Simulation summary

Crystal	Symmetry	System	experiment	Functional	Remark	Theoretical electronic band gap [eV]
ordered Ge0.5Si0.5O2	Cmmm, #65	-0.8% biaxial strain in the (001) plane	-	GW (G0W0 from PBE)	-	5.18
CdInAlO4	R3m, #160	-0.8% biaxial strain in the (11-20) plane	-	DFT-PBEsol	-	1.04
HgPb2Sn	Cm, #8	at 1.5 GPa	-	LDA (VWN)	-	0.00
Ba2ZrPbO6	P4/mmm, #123	-	-	HSE06@PBE	-	1.48
SrTiO3	Pm-3m, #221	at 20 GPa	SrTiO3 (Pm-3m) at ambient pressure: band gap = 3.2 eV (powder, photoelectrochemical photocurrent spectrum)	hybrid DFT (HSE06)	-	3.41
hexagonal BN	-	-2% uniaxial strain along [1-100]	unstrained BN (hexagonal, P63/mmc): band gap = 6.4 eV (approximate)	HSE06@PBE	doubtful: the cell may not be fully relaxed	4.86
ScGa3O6	Cm, #8	+2.4% biaxial strain in the (001) plane	-	DFT-PBEsol	-	2.65
BaCaHfTiO6	F-43m	on the lattice of BaSrHfTiO6	-	DFT (r2SCAN)	-	2.93